## GaAlPSb (R3m)
PBE results
remark: without LO-TO splitting
highest zone-center phonon: 410 cm-1

## ZrPdSi2 (P4/mmm)
PBE results
remark: without LO-TO splitting
highest zone-center phonon: 320 cm-1

## TaGe (F-43m)
MACE-MPA-0 (machine-learned potential) results
remark: without LO-TO splitting
highest zone-center phonon: 185 cm-1

## AlSb (aluminum antimonide) (F-43m)
RPBE results
remark: without LO-TO splitting
highest zone-center phonon: 306 cm-1
lab value: highest zone-centre phonon 319 cm⁻¹ (infrared reststrahlen reflectivity)

## Pb2CGe (P3m1)
r²SCAN results
remark: without LO-TO splitting
highest zone-center phonon: 449 cm-1

## In2Ga3P5 (R3m)
GFN1-xTB (tight binding) results
remark: without LO-TO splitting
highest zone-center phonon: 377 cm-1

## Ba3PbHf2O9 (P4/mmm)
r²SCAN results
remark: without LO-TO splitting
highest zone-center phonon: 727 cm-1

## MgSn5As4 (P-42m)
PET-OMAD-S (machine-learned potential) results
remark: without LO-TO splitting
highest zone-center phonon: 213 cm-1

## B2 cobalt aluminide
LDA results
remark: without LO-TO splitting
highest zone-center phonon: 347 cm-1

## gamma-Ge3N4 (Fd-3m)
PBE results
remark: without LO-TO splitting
highest zone-center phonon: 795 cm-1
lab value: highest zone-centre phonon 856 cm⁻¹ (powder, Raman spectroscopy)

## CuBr, sheet
LDA results
remark: without LO-TO splitting
highest zone-center phonon: 196 cm-1

## wurtzite boron phosphide, +3% uniaxial strain along [11-20]
GFN1-xTB (tight binding) results
remark: without LO-TO splitting
highest zone-center phonon: 778 cm-1
lab value: unstrained BP (zinc blende, F-43m): highest zone-centre phonon 794 cm⁻¹ (300 K, Raman scattering)

## ZrSiCSn (P3m1)
PET-MAD-S 1.6 (machine-learned potential) results
remark: without LO-TO splitting
highest zone-center phonon: 852 cm-1

## alpha-cristobalite silica
PBE results
remark: without LO-TO splitting
highest zone-center phonon: 1166 cm-1
lab value: highest zone-centre phonon 1196 cm⁻¹ (powder, infrared spectroscopy)

## CaCdI4 (C2/m)
PBEsol+D3 results
remark: without LO-TO splitting
highest zone-center phonon: 220 cm-1

## AgCuO (Cmme), +3.6% uniaxial strain along [001]
PBE results
remark: without LO-TO splitting
highest zone-center phonon: 650 cm-1

## In3P2As (P3m1)
LDA results
remark: without LO-TO splitting
highest zone-center phonon: 330 cm-1

## Cd2InP (Cmcm)
PBE results
remark: without LO-TO splitting
highest zone-center phonon: 242 cm-1

## MgInAlO4 (R3m)
PBE results
remark: without LO-TO splitting
highest zone-center phonon: 686 cm-1

## GaAlN2 (P3m1)
PET-OMat-S (machine-learned potential) results
remark: without LO-TO splitting
highest zone-center phonon: 688 cm-1

## Ti2TaNbB8 (Pmmm)
PET-OMat-S (machine-learned potential) results
remark: without LO-TO splitting
highest zone-center phonon: 835 cm-1

## spinel ZnCr2S4 (Fd-3m), -1.5% uniaxial strain along [001]
PBE results
remark: without LO-TO splitting
highest zone-center phonon: 369 cm-1

## RbNaSe (F-43m)
MACE-MPA-0 (machine-learned potential) results
remark: without LO-TO splitting
highest zone-center phonon: 114 cm-1

## SrCa2F6 (I4/mmm), +2% biaxial strain in the (001) plane, other dimensions held
PBE results
remark: without LO-TO splitting
highest zone-center phonon: 373 cm-1